Calculated properties

We ran DFT-r2SCAN on Li2EuGeSe4 (I-42m, No. 121) and found that its mean free path above which phonons carry half of the heat at 300 K (Boltzmann transport, r²SCAN) is 15.0 nm and its four-phonon contribution to the total scattering rate of heat-carrying phonons at 300 K (BTE, r2SCAN) is 10.4 %.

We ran DFT-r2SCAN on the (11-22) surface of Er5HgTl3 (P63/mcm) and found that its surface energy σ is 1.09 J/m².

We ran DFT-r2SCAN on molybdenum borocarbide (Cmcm, No. 63) and found that its minimum over directions of the phonon-limited resistivity ρ at 300 K (r2SCAN, with SOC correction if any) is 35.44 micro-ohm cm.

When bcc barium metal is calculated with DFT-r2SCAN, the volume is 65.1 Å³ per atom. Experimentally, it has a volume of 63.44 Å³/atom (300 K, diffraction).

When chalcopyrite-type NaPN2 is calculated with DFT-HSE06, the computed minimum direct band gap is 6.32 eV.

When PuIn (P4/mmm, No. 123) is calculated with DFT-r2SCAN, the formation energy per atom is -0.43 eV per atom.

We ran DFT-r2SCAN on Gd6NiTe2 (P-62m, No. 189) and found that its volume is 27.5 Å³ per atom.

When ZrTiN2 (R-3m) is calculated with r²SCAN with the coupling to phonons, the electronic heat capacity coefficient calculated with r2SCAN, after any correction for spin-orbit interaction is 6.63 mJ/(mol K²).

We ran Boltzmann equation in r²SCAN+rVV10 on dehydroxylated pyrophyllite (Al2Si4O11) (P-1, No. 2) and found that its relative coherence contribution to the lattice thermal conductivity at 300 K (BTE, r2SCAN) is 7.83 %, its average phonon broadening relative to mode frequency at 300 K from the BTE with the r2SCAN functional is 2.58 %, its mean κ_lat at T = 300 K obtained by solving the phonon Boltzmann equation with r2SCAN force constants is 7.46 W/(m K) and its average κ_lat (r2SCAN+vdW, 300 K, grain size 20 nm) is 4.81 W/(m K).

We ran r²SCAN+rVV10 on the (10-12) surface of Ge3Te2Se (P-3m1) and found that its valence band maximum below the vacuum level is 4.39 eV.

We ran DFT-r2SCAN on V5Cr (Cmmm, No. 65) and found that its volumetric mass density is 6.51 g/cm3, its cohesive energy (E_coh) is 4.46 eV per atom and its density of states at the Fermi level is 1.26 per eV per atom.

We ran DFT-r2SCAN on Gd5Bi3 (P63/mcm, No. 193) and found that its magnetization M is 0.00 μB per atom.

We ran an independent-particle absorption spectrum (r²SCAN, shifted to HSE06's gap) on SrGeTeO6 (P312, No. 149) and found that its computed absorption onset relative to the band gap is 0.40 eV, its optical anisotropy Δn (589 nm) is 0.047 and its 589 nm refractive index is 1.79.

We ran Boltzmann equation in r²SCAN on gadolinium aluminate perovskite and found that its relative coherence contribution to the lattice thermal conductivity at 300 K (BTE, r2SCAN) is 7.00 % and its r2SCAN average phonon linewidth-to-frequency ratio at 300 K is 1.8 %.

We ran DFT-r2SCAN on BaSb2 (P21/m, No. 11) and found that its formation energy per atom is -0.90 eV per atom.

When Zn2GeS4 (I-42m, No. 121) is calculated with DFT-r2SCAN (remark: without LO-TO splitting), the maximum zone-center phonon frequency (no LO-TO splitting) is 392 cm⁻¹.

We ran DFT-r2SCAN on Sc2MoO6 (P42/mnm, No. 136) and found that its r2SCAN electronic dielectric constant is 5.66.

When BaIn4Se7 (Pmn21, No. 31) is calculated with r²SCAN+rVV10, the modulus of rigidity is 8 GPa and the modulus of elasticity is 23 GPa.

When Hf4GaN2 (Cmcm, No. 63) is calculated with DFT-r2SCAN, the intrinsic resistivity at 300 K is 37.6 micro-ohm cm.

When neodymium oxyselenide (P-3m1, No. 164) is calculated with r²SCAN, of the electrons alone, at long wavelengths, the birefringence is 0.015 and the refractive index is 2.281.

We ran DFT-r2SCAN on the (001) surface of InAsTe3 (P21/m) and found that its valence band maximum below the vacuum level is 5.32 eV.

When Sr3TiVO7 (I4mm) is calculated with r²SCAN+U (remark: the magnetic order is undecided), the magnetization M is 0.00 μB per atom.

When Tl3TaO4 (P63/m, No. 176) is calculated with r²SCANh, of the electrons alone, at long wavelengths, the birefringence is 0.116 and the refractive index is 1.987.

We ran r²SCAN+rVV10 on KSn4Te5 (C2/m, No. 12) and found that its volumetric mass density is 5.86 g/cm3, its formation energy ΔEcp relative to the most competing phases is 25 meV/atom, its cohesive energy (E_coh) is 3.16 eV per atom and its density of states at the Fermi level is 0.44 per eV per atom.

When a (411) slab of La12Ni6Pb (Im-3, No. 204) (non-spin-polarized) is calculated with DFT-r2SCAN, the work function is 2.71 eV.

When rhodochrosite (manganese(II) carbonate) (R-3c, No. 167) (temperature: 300) is calculated with DFT-HSE06, the four-phonon scattering rate normalized to the total rate for heat-carrying phonons at 300 K (BTE at the HSE06 level) is 10.9 % and the phonon mean free path at 50% cumulative lattice thermal conductivity at 300 K (BTE, HSE06) is 11.7 nm.

When fergusonite LaNbO4 (C2/c) is calculated with HSEsol, the computed minimum direct band gap is 5.40 eV, the computed E_gap with SO coupling is 5.18 eV, the volumetric mass density is 6.10 g/cm3 and the formation energy ΔEcp relative to the most competing phases is -79 meV/atom. Measurements on it find a band gap of 4.35 eV (monoclinic fergusonite, powder, UV-vis diffuse reflectance) and a density of 5.906 g/cm³ (monoclinic, powder, X-ray density, XRD unit cell).

When CrVO4-type gallium orthophosphate is calculated with r²SCAN+U, the formation energy per atom is -2.38 eV per atom. As measured, GaPO4 (trigonal, P3121) has a formation enthalpy of -1413 kJ/mol.

When Ag2SiS3 (Cc) is calculated with full matrix elements in PBEsol, on HSE06's bands, the electron mobility calculated with full electron–phonon matrix elements is 260 cm²/(V s).

When a (001) slab of Hf4TiN4 (I4/m, No. 87) is calculated with DFT-r2SCAN, the work function is 2.82 eV.

We ran DFT-r2SCAN on Ba3Mo2O9 (R-3c) and found that its r2SCAN electronic dielectric constant is 4.19.

We ran DD-RSH-CAM with spin-orbit coupling on AgGa5Se8 (P-42m, No. 111) and found that its computed DD-RSH-CAM minimum direct gap minus fundamental gap is 0.17 eV.